## monoclinic NbCrB7C [Pm, monoclinic]
r²SCAN results
calculated band gap: 0.00 eV

## KLaTiO4 [I4mm]
HSEsol results
calculated smallest direct gap: 3.569 eV
measured: KLaTiO4 (P4/nmm): band gap 4.09 eV (powder)